mBEEF run on RbScCdF6 (P312) finished: atomic volume = 19.0 A^3/atom
r²SCAN run on indium(III) telluride (I41md) finished: atomic volume = 42.4 A^3/atom [measured: In2Te3 (F-43m): volume 35.18 Å³/atom (diffraction)]